Calculated properties

DFT-r2SCAN predicts that NaO [P63/mmc] (at 1.5 GPa) (remark: without LO-TO splitting) has a highest Γ-point phonon frequency of 789 cm^-1. Experiment gives NaO (P-62m) at ambient pressure a highest zone-centre phonon of 794 cm⁻¹ (powder, Raman).
DFT-PBEsol predicts that AgPtZr [I4mm] (on the lattice of TiPtAg) (remark: without LO-TO splitting) has a highest Γ-point phonon frequency of 244 cm^-1.
r²SCAN+D3(BJ) predicts that SiSSe [C2/m] (at 2 GPa) (remark: without LO-TO splitting) has a highest Γ-point phonon frequency of 585 cm^-1.
PET-OMat-S (machine-learned potential) predicts that PbHgCs2S4 [C2] (remark: without LO-TO splitting) has a highest Γ-point phonon frequency of 308 cm^-1.
PET-OMAD-S+D3(BJ) (machine-learned potential) gives ordered GaP0.5Sb0.5 [R3m] (on the lattice of In2PSb) (remark: without LO-TO splitting) a highest Γ-point phonon frequency of 283 cm^-1.
SOGGA gives Bi2MgCaRb2 [P-4m2] (remark: without LO-TO splitting) a highest Γ-point phonon frequency of 206 cm^-1.
DFT-PBEsol predicts that TiVGe [P-62m] (remark: without LO-TO splitting) has a highest Γ-point phonon frequency of 332 cm^-1.
DFT (LDA) gives Ga2Al2As3Sb [C2] (remark: without LO-TO splitting) a highest Γ-point phonon frequency of 357 cm^-1.
DFT-r2SCAN gives Sr2AlO3H [I4mm] (at 3 GPa) (remark: without LO-TO splitting) a highest Γ-point phonon frequency of 985 cm^-1.
DFT-r2SCAN gives Cu2Ga2Se3Te [C2] (+2.4% shear strain between [100] and [010]) (remark: without LO-TO splitting) a highest Γ-point phonon frequency of 240 cm^-1.
optPBE-vdW predicts that AgBi3S6 [P-1] (+1.6% uniaxial strain along [010], other dimensions held) (remark: without LO-TO splitting) has a highest Γ-point phonon frequency of 296 cm^-1.
DFT-PBEsol predicts that Li2MoOF5 [Cm] (remark: without LO-TO splitting) has a highest Γ-point phonon frequency of 961 cm^-1.
DFT-PBEsol predicts that ScRbO2 [P63/mmc] (-1% uniaxial strain along [1-100]) (remark: without LO-TO splitting) has a highest Γ-point phonon frequency of 588 cm^-1.
r²SCAN+D3(BJ) predicts that In4TeSe2S [Pm] (remark: without LO-TO splitting) has a highest Γ-point phonon frequency of 285 cm^-1.
WC gives Ga2AgGe [P4/mmm] (remark: without LO-TO splitting) a highest Γ-point phonon frequency of 147 cm^-1.
MACE-MPA-0 (machine-learned potential) gives SnTi2 [I4/mmm] (remark: without LO-TO splitting) a highest Γ-point phonon frequency of 235 cm^-1.
SevenNet-l3i5 (machine-learned potential) gives BeCd2S2Te [I-4m2] (remark: without LO-TO splitting) a highest Γ-point phonon frequency of 494 cm^-1.
DFT-r2SCAN predicts that B4PAs2Sb [R3m] (+1% biaxial strain in the (11-20) plane, other dimensions held) (remark: without LO-TO splitting) has a highest Γ-point phonon frequency of 760 cm^-1.
DFT-r2SCAN predicts that Sr2Ge [Fm-3m] (remark: without LO-TO splitting) has a highest Γ-point phonon frequency of 124 cm^-1.
DFT-HSE06 predicts that GaNb [Cmcm] (remark: without LO-TO splitting) has a highest Γ-point phonon frequency of 304 cm^-1.
DFT-r2SCAN predicts that KAlS3 [Cmc21] (remark: without LO-TO splitting) has a highest Γ-point phonon frequency of 512 cm^-1.
WC gives GaNaAs [C2/m] (-3% biaxial strain in the (001) plane) (remark: without LO-TO splitting) a highest Γ-point phonon frequency of 278 cm^-1.
PET-OMat-S (machine-learned potential) gives Ti4S3O3 [C2] (remark: without LO-TO splitting) a highest Γ-point phonon frequency of 519 cm^-1.
DFT-HSE06 predicts that open-framework Si (Si24) (+2.25% shear strain between [010] and [001]) (remark: without LO-TO splitting) has a highest Γ-point phonon frequency of 544 cm^-1. Experiment gives unstrained Si (diamond, Fd-3m) a highest zone-centre phonon of 520.2 cm⁻¹ (single crystal, 298 K, Raman scattering).